Calculated properties

[r²SCAN] orthorhombic SnGePb8 (space group Imm2): DOS near E_F (about ±0.2 eV) = 0.231 states/eV per atom
[r²SCAN+D3(BJ)] triclinic C8H12Cl4N4O2V2 (space group P-1), at 2 GPa: unit-cell edge length a = 6.338 Å, b-axis lattice constant = 7.338 Å, c lattice constant = 8.377 Å, density ρ = 2.013 g/cc, average nearest-neighbor distance = 1.324 Å, shortest Cl–neighbor distance in the first coordination shell = 2.331 Å; vs experiment: C8H12Cl4N4O2V2 (P-1): a = 7.024, b = 8.139, c = 8.712 Å (single crystal, 120 K, single-crystal X-ray diffraction, on the paper's own axes)
[MACE-MPA-0 (machine-learned potential)] cubic MgMo5S8 (space group F-43m), at the lattice parameters of MgMo5Se8: arithmetic mean of the Voigt and Reuss shear moduli = 14.66 GPa, Hill Young's modulus E_H = 38.09 GPa, stiffness matrix element C11 = 49.13 GPa, stiffness matrix element C12 = 22.79 GPa, stiffness matrix element C44 = 15.75 GPa, Poisson's ratio (Voigt–Reuss–Hill average) = 0.299
[vdW-DF2] chalcopyrite AgAlS2 (space group I-42d): V/N = 23.1 A^3/atom; vs experiment: volume = 20.80 Å³/atom (diffraction)
[LDA] trigonal TiSnPtSe6 (space group P3m1), uniaxially strained by +1% along [1-100]: DOS near E_F (about ±0.2 eV) = 0.231 states/eV per atom, elastic strain energy = 0.741 meV atom⁻¹, stress along the uniaxial loading direction (positive for tension) = 1.036 GPa
[LDA] monoclinic Ca4FeNi2C5 (space group C2/m) (remark: not the ground state): DOS near E_F (about ±0.4 eV) = 0.459 states/eV per atom, spin polarization around the Fermi energy = -49.96 %, largest local magnetic moment (spin contribution) = 1.919 μB
[rSCAN] trigonal AuPbBi (space group P3m1), ε_biax = +2% in the (0001) plane: DOS near E_F (about ±0.2 eV) = 0.376 states/eV per atom, average band velocity magnitude at E_F = 8.009 10⁵ m/s, mean in-plane stress σ_∥ (positive = tensile) = 0.588 GPa
[vdW-DF-C09] orthorhombic V2SSe3 (space group Pmm2): magnetic moment per atom = 0.27 μB per atom
[PBEsol] cubic NbRuCoGa (space group F-43m), at the lattice parameters of NbRuCoAl: DOS near E_F (about ±0.2 eV) = 0.575 states/eV per atom, average band velocity magnitude at E_F = 2.581 10⁵ m/s, spin polarization around the Fermi energy = 69.95 %, arithmetic mean of the Voigt and Reuss shear moduli = 64.53 GPa, Hill Young's modulus E_H = 177.1 GPa, stiffness matrix element C11 = 272.1 GPa
[LMBJ] KCd2InS4 (space group I-42m): effective mass of electrons = 0.30 m₀
[PBEsol] Zn4GaAlO7 (space group P63/mmc): formation enthalpy = -1.87 eV atom⁻¹
[LDA] Mn2Au3Al (space group P4mm): magnetic moment per atom = 1.30 μB per atom
[N12] tetragonal MnGe4Te5 (space group I4) (remark: not the ground state): wavenumber of the lowest-lying optical phonon at the Brillouin zone centre (negative if imaginary) = -25.06 cm-1
[PBEsol] rhombohedral MgCd2Sn2S5 (space group R-3m), at the lattice parameters of MgCd2Sn2Se5: arithmetic mean of the Voigt and Reuss shear moduli = 9.71 GPa, Hill Young's modulus E_H = 27.01 GPa, stiffness matrix element C11 = 69.74 GPa, stiffness matrix element C12 = 29.57 GPa, stiffness matrix element C13 = 23.27 GPa
[PBEsol] orthorhombic NbCu3Al (space group Cmcm): incompressibility = 166 GPa
[HSE06] monoclinic BaPd2S4 (space group P21/m): calculated lowest direct bandgap = 2.095 eV
[r²SCAN] rhombohedral RbYS2 (space group R-3m), [11-20]–[0001] shear strain: +2.4%: average nearest-neighbor distance = 2.891 Å, shortest Y–neighbor distance in the first coordination shell = 2.762 Å, longest center-to-vertex distance in the Y coordination polyhedron = 2.780 Å
[PBEsol] tetragonal Co4Pd (space group I4/mmm): V/N = 11.4 A^3/atom
[r²SCAN] orthorhombic MnMoAs2 (space group Pmn21), up-down-up-down spin configuration: calculated energy band gap = 0.00 eV
[PET-MAD-S 1.6 (machine-learned potential)] orthorhombic Sr4Zn3Si (space group Pmm2): formation enthalpy = -0.30 eV atom⁻¹
[HSE06] Ca3ZnO (space group Pm-3m), +1% biaxial strain in the (110) plane: DOS near E_F (about ±0.2 eV) = 0.440 states/eV per atom, elastic strain energy = 1.200 meV atom⁻¹, mean in-plane stress σ_∥ (positive = tensile) = 0.930 GPa
[HSE12s] tetragonal Mg3BN3 (space group P4/mmm), ε_biax = +1% in the (001) plane: calculated lowest direct bandgap = 1.519 eV, 50th-percentile optical transition energy = 9.224 eV
[LDA] monoclinic W4Se5Te3 (space group Cm), uniaxially strained by +1.2% along [010] (remark: doubtful): effective mass of electrons = 0.55 m₀
[r²SCAN] B2 WMo (space group Pm-3m), under biaxial strain of +2% in the (001) plane, other dimensions fixed (remark: without LO-TO splitting): highest Γ-point phonon frequency = 172 cm-1